First-principles data

Formula  Space group  System  measured  Method  Remark  Result
orthorhombic TiVO4  Pmn21, #31  (100) surface, 7.4 Å thin film  -  PBEsol+U  -  largest single-site spin moment (m_max) 1.532 μ_B
orthorhombic NiCuO4  Imma, #74  (110) surface, 4.0 Å thin film  -  PBE  -  largest single-site spin moment (m_max) 0.344 μ_B
hexagonal HfC  P63mc, #186  neutral Hf vacancy defect (site 1 of 2), simulation box of 32 atoms  -  MS2  -  largest single-site spin moment (m_max) 0.152 μ_B
cubic SrTiO3  Pm-3m, #221  neutral Ti vacancy defect, simulation box of 35 atoms  -  PBEsol  -  largest single-site spin moment (m_max) 0.283 μ_B
orthorhombic CdMnS2  Pmn21, #31  (100) surface, 4.1 Å thin film  -  PBE  -  largest single-site spin moment (m_max) 4.059 μ_B
pyrophanite (MnTiO3)  R-3, #148  -  ordered moment 4.6 μB (for Mn, neutron diffraction)  PBE  -  largest single-site spin moment (m_max) 4.590 μ_B
rhombohedral NiO  R-3m, #166  -  ordered moment 2 μB (rhombohedral, for Ni, neutron diffraction)  PW91  -  largest single-site spin moment (m_max) 1.327 μ_B
tetragonal Li6VBr7Cl  I4mm, #107  -  -  LDA  -  largest single-site spin moment (m_max) 2.551 μ_B; mixing enthalpy with respect to Fm-3m Li6VCl8 and Fm-3m Li6VBr8 4.208 meV atom⁻¹
WSSe  -  Bi at the S position in a sheet, 1 out of 12  -  HSE06  -  largest single-site spin moment (m_max) 0.157 μ_B
monoclinic Cs2MnTe2  C2/c, #15  -  -  r2SCAN  -  largest single-site spin moment (m_max) 4.351 μ_B
wurtzite GaN  P63mc, #186  neutral Ga vacancy defect, simulation box of 36 atoms  -  PBEsol  -  largest single-site spin moment (m_max) 0.241 μ_B
orthorhombic CoFe2  Cmmm, #65  (010) surface, 11.8 Å thin film  -  LDA  -  largest single-site spin moment (m_max) 2.679 μ_B
CaFeSi2O6  C2/c  -  -  AM05  -  largest single-site spin moment (m_max) 3.604 μ_B
rutile-type CoF2  -  ε_biaxial = -1.6%, strain plane (001)  unstrained CoF2 (P42/mnm): ordered moment 2.57 μB (for Co, at a low temperature)  r2SCAN  -  largest single-site spin moment (m_max) 2.590 μ_B
GeAsSe  -  neutral As antisite on the Ge site (site 1 of 2) in a sheet, simulation box of 24 atoms  -  PBE+D3(BJ)  -  largest single-site spin moment (m_max) 0.196 μ_B
LaCrO3  R-3c  -  LaCrO3 (perovskite, Pnma): ordered moment 2.8 μB (for Cr)  vdW-DF  -  largest single-site spin moment (m_max) 2.601 μ_B
trigonal LaY2LuO6  P3m1, #156  Zr at the Y position (4-fold site), 1 out of 6  -  PBE  -  largest single-site spin moment (m_max) 0.275 μ_B
trigonal H2NiO2  P-3m1, #164  ultrathin sheet, 2-layer stack  -  LDA  -  largest single-site spin moment (m_max) 1.554 μ_B
Ca2Ti2MnO8  C2/m  -  -  PBE+U  -  largest single-site spin moment (m_max) 3.060 μ_B
NiCu2  -  film, in (010) orientation,, around 11 angstroms thick, outermost copper swapped out for silver  -  PBEsol  doubtful  largest single-site spin moment (m_max) 0.289 μ_B
GaAl2BAs4  Cm  neutral Al vacancy (site 2 of 2), 32-atom cell  -  PBEsol  -  largest single-site spin moment (m_max) 0.181 μ_B
rhombohedral AuCrO2  R-3m, #166  -  -  vdW-DF-C09  -  largest single-site spin moment (m_max) 2.811 μ_B
CdMnCl4  -  ultrathin sheet  -  PBE+U  -  largest single-site spin moment (m_max) 4.591 μ_B
beta-Mn2V2O7  -  -  Mn2V2O7 (alpha, triclinic, P-1): ordered moment 5.19 μB (single crystal, for Mn, 4 K, single-crystal neutron diffraction refinement)  PBE+U  -  largest single-site spin moment (m_max) 4.633 μ_B
orthorhombic K5NaMnCl8  Immm, #71  -  -  HSE06  -  largest single-site spin moment (m_max) 4.496 μ_B
rhombohedral AgCrS2  R3m, #160  (11-20) surface, 6.9 Å thin film  -  PBEsol  -  largest single-site spin moment (m_max) 2.899 μ_B
CaMgFeH6  F-43m  Al substituting for Fe, 1 in 4  -  mBJ  -  largest single-site spin moment (m_max) 0.255 μ_B
monoclinic Cr3Te4  -  -  ordered moment 2.68 μB (monoclinic, single crystal, for Cr, 3 K, field-dependent magnetization M(H))  HSE06  -  largest single-site spin moment (m_max) 3.537 μ_B
tetragonal KFeF3  I4/mcm, #140  -  KFeF3 (Pm-3m): ordered moment 4.42 μB (for Fe)  HSE06  -  largest single-site spin moment (m_max) 3.486 μ_B
hexagonal Sr2TlAsI2  P-6m2, #187  neutral As vacancy defect, +0.75% biaxial epitaxial strain on (0001) (ordered-phase indexing), 24-atom simulation cell  -  PBE  -  largest single-site spin moment (m_max) 0.013 μ_B
tetragonal BaSrCuWO6  I-4, #82  -  -  PBEsol  -  largest single-site spin moment (m_max) 0.488 μ_B
orthorhombic CrSBr  Pmmn, #59  -  ordered moment 3.09 μB (orthorhombic FeOCl-type, for Cr, 1.8 K, neutron powder diffraction)  SCAN  -  largest single-site spin moment (m_max) 2.986 μ_B